Calculated properties

Task: estimate the r2SCAN+rVV10 result for the Y<sub>8</sub>CoPd<sub>7</sub>Sb<sub>8</sub>(100) surface (space group F-43m, No. 216) (spin-paired calculation).
Answer: work function 3.9 eV

Q: What does r2SCAN give for the (100) surface of Sc4Co2Pd5Sn4 (space group P-42m)?
A: The work function is 4.0 eV.

Q: What does r2SCAN give for the (111) surface of FeSi2 (space group Fm-3m)?
A: The work function is 5.1 eV.
In the lab, FeSi2 (Cmce) shows a work function of 4.7 eV (film, ultraviolet photoelectron spectroscopy).

Task: estimate the r2SCAN result for the BaTi<sub>2</sub>Bi<sub>2</sub>(001) surface (space group I4/mmm, No. 139).
Answer: work function 1.5 eV

Task: estimate the r2SCAN result for the MnCo(011) surface (space group Imma, No. 74).
Answer: work function 4.0 eV

Task: estimate the r2SCAN result for the (01-18) surface of W4Tc (space group R-3m).
Answer: work function 4.6 eV

Q: What does r2SCAN give for the Fe<sub>8</sub>Al(02-21) surface (space group R-3, No. 148)?
A: The work function is 4.0 eV.

Q: What does r2SCAN give for the Nb<sub>2</sub>VMn<sub>3</sub>(0001) surface (space group R-3m, No. 166)?
A: The work function is 3.4 eV.

Q: What does r2SCAN give for the VMn<sub>4</sub>B<sub>3</sub>(101) surface (space group I4/mcm, No. 140)?
A: The work function is 4.4 eV.

Task: estimate the r2SCAN result for the Co<sub>5</sub>Ni<sub>2</sub>(421) surface (space group C2/m, No. 12).
Answer: work function 4.4 eV

Task: estimate the r2SCAN result for the (22-43) surface of TaMn2Fe6 (space group R-3).
Answer: work function 3.7 eV

Q: What does r2SCAN give for the Ni<sub>6</sub>Ga<sub>3</sub>GeAs<sub>2</sub>(100) surface (space group Pmn2<sub>1</sub>, No. 31) (spin-paired calculation)?
A: The work function is 4.7 eV.